Calculated properties

In experiments on unstrained Se (P3121), the band gap is 1.8 eV (0 K).
Task: estimate the DFT (LDA) result for trigonal Se (space group P3121) (under biaxial strain of +2% in the (0001) plane) (remark: doubtful: it relaxed to a cell whose proportions differ from the given one's by over 8%).
Answer: theoretical band gap 0.40 eV

As measured, Cu3SbSe4 (I-42m) at ambient pressure has a band gap of 0.32 eV.
Task: estimate the DFT-r2SCAN result for Cu3SbSe4 (space group R3m) (under an applied pressure of 1.5 GPa).
Answer: theoretical band gap 0.00 eV

Task: estimate the HSE06@PBE result for Si2GeN4 (space group P21/m) (-2% strain applied along the [100] axis).
Answer: theoretical band gap 5.32 eV

Task: estimate the r2SCAN+D3(BJ) result for CdPTe3 (space group C2/m).
Answer: theoretical band gap 0.56 eV

Task: estimate the DFT-PBE result for In2GaAl3N6 (space group Cm).
Answer: theoretical band gap 1.59 eV

Q: What does GFN1-xTB (tight binding) give for a freestanding sheet of MoW3S8?
A: The theoretical band gap is 1.94 eV.

Task: estimate the PBE0@PBE result for Na5SrCaP3 (space group I-4m2).
Answer: theoretical band gap 1.87 eV

Task: estimate the HSE06@PBE result for Ga3Al3P4As2 (space group Pmm2).
Answer: theoretical band gap 2.09 eV

Q: What does SCAN give for Hf3Ta5Si8 (space group Pm)?
A: The theoretical band gap is 0.00 eV.

Q: What does DFT-HSE06 give for In3GaSe3S (space group P3m1)?
A: The theoretical band gap is 1.33 eV.

Task: estimate the HSE06@PBE result for SnSi3C4 (space group P3m1) (under biaxial strain of +2% in the (0001) plane).
Answer: theoretical band gap 2.08 eV

In the lab, HfO2 (phase not stated) shows a band gap of 6.0 eV (gate oxide).
Q: What does DFT-r2SCAN give for HfO2 (space group P42/nmc)?
A: The theoretical band gap is 5.27 eV.

Task: estimate the HSE06@PBE result for MgCdHgSe3 (space group P3m1).
Answer: theoretical band gap 1.05 eV

Q: What does DFT-PBEsol give for LuYZrTa (space group Pmm2) (under biaxial strain of -0.75% in the (001) plane)?
A: The theoretical band gap is 0.00 eV.

As measured, GaAlO3 (alloy, R-3c) has a band gap of 6.45 eV (film, XPS energy-loss onset).
Q: What does PBE0@PBE give for β-GaAlO3 (under biaxial strain of -2% in the (001) plane)?
A: The theoretical band gap is 6.10 eV.

When Li2SrSnS4 (I-42m) is measured, the optical gap is 3.1 eV (at an unstated temperature, from the absorption edge).
Task: estimate the HSE06@PBE result for Li2SrSnS4 (space group I-42m).
Answer: theoretical band gap 3.56 eV

In experiments on MgSe (zincblende, F-43m), the band gap is 4.0 eV.
Q: What does HSE06@PBE give for rock-salt MgSe?
A: The theoretical band gap is 2.67 eV.

Q: What does DFT-PBE give for Ti2Si3C5 (space group P3m1) (+1.6% strain applied along the [1-100] axis)?
A: The theoretical band gap is 1.02 eV.

Task: estimate the DFT-HSE06 result for GeSi3O8 (space group C2).
Answer: theoretical band gap 6.56 eV

Q: What does HSE03 give for Sc2InGaO6 (space group R3) (under uniaxial strain of +3% in the [1-100] direction, other dimensions fixed)?
A: The theoretical band gap is 4.42 eV.

Q: What does DFT-r2SCAN give for Ge2SSe3 (space group C2) (under biaxial strain of -1.2% in the (001) plane)?
A: The theoretical band gap is 2.05 eV.

Q: What does PBE0@PBE give for Mg2C (space group Fm-3m) (-1.2% uniaxial strain along [001])?
A: The theoretical band gap is 1.99 eV.

Q: What does DFT-PBE give for tetragonal La2CoO4 (space group I4/mmm) (under biaxial strain of -2% in the (110) plane)?
A: The theoretical band gap is 0.00 eV.

Task: estimate the PBE+D3(BJ) result for Hf3Ta2S2Se8 (space group Cm) (under biaxial strain of +2% in the (010) plane).
Answer: theoretical band gap 0.00 eV